DFT results

r²SCAN+rVV10 gives MnRh2Ti (Fm-3m) a theoretical band gap of 0.00 eV.

DFT (r2SCAN) gives SrFeO2 (P4/mmm) (no spin) a theoretical band gap of 0.00 eV.

hybrid DFT (HSE06) gives Cd5MgS3Se3 (P3m1, no. 156) a theoretical band gap of 1.79 eV.

PBEsol+D3 gives MgS (P63mc) a theoretical band gap of 3.22 eV.

HSE06@PBE predicts that AlP (F-43m, no. 216) (in the unit cell of AlAs) has a theoretical band gap of 2.47 eV. When unstrained AlP (zincblende, F-43m) is measured, the band gap is 2.45 eV (298 K, indirect).

hybrid DFT (HSE06) gives ordered Cd0.25Zn0.75S (P3m1, no. 156) (biaxially strained by -1% in the (0001) plane) a theoretical band gap of 2.80 eV. Measurements on Cd0.25Zn0.75S (alloy, P63mc) find a band gap of 3.2 eV (film, optical absorption).

DFT (PBE) predicts that a sheet of MoReSe4 (-0.8% uniaxial strain in its plane, at right angles to a shortest lattice vector) has a theoretical band gap of 0.00 eV.

HSE06@PBE predicts that Ge4SSe2Te (Pm) has a theoretical band gap of 1.00 eV.

LAK predicts that In2SbBi (P4mm) has a theoretical band gap of 0.00 eV.

DFT (PBEsol) predicts that a freestanding sheet of ordered W0.5Mo0.5S2 has a theoretical band gap of 1.80 eV.

LDA+SOC predicts that orthorhombic BaCl2 has a theoretical band gap of 4.71 eV.

PBE0@PBE predicts that ordered ZnS0.5Se0.5 (R3m, no. 160) (+2.4% uniaxial deformation along [0001]) has a theoretical band gap of 3.16 eV.

DFT (PBE) predicts that WGa2B2 (Imm2) (-2.4% biaxial strain in the (100) plane, other dimensions held) has a theoretical band gap of 0.00 eV.

DFT (PBE) predicts that AsHg2I (R3m, no. 160) (in the unit cell of Cd2AsI) has a theoretical band gap of 0.00 eV.

r²SCANh+D4 gives hexagonal La2O3 (P-3m1) a theoretical band gap of 5.10 eV. As measured, it has a band gap of 6.0 eV (indirect, approximate).

DFT (PBE) predicts that GeO8SiSn2 (Cmm2, no. 35) has a theoretical band gap of 1.19 eV.